intermetallic KBa12Ag5 (space group #71) by r2SCAN, with independent particles -> film extinction coefficient at 193 nm 0.90, film refractive index at 193 nm 0.74
M-YTaO4 by r2SCAN meta-GGA -> V/N 12 Å³/atom; vs experiment: YTaO4 (P2/c): volume = 12.21 Å³/atom (diffraction)
praseodymium silver arsenide (PrAgAs2) (space group #62) by r2SCAN meta-GGA -> V/N 22 Å³/atom; vs experiment: volume = 21.57 Å³/atom (diffraction)
NaY(SeO3)2 (space group #146) by r2SCAN+rVV10 -> density 4.12 g/cm³, decomposition energy (negative if stable) 83 meV atom⁻¹, cohesive energy of the solid 4.67 eV per atom; vs experiment: NaY(SeO3)2 (Pna21): density = 4.132 g/cm³ (single crystal, calculated from X-ray cell, X-ray diffraction)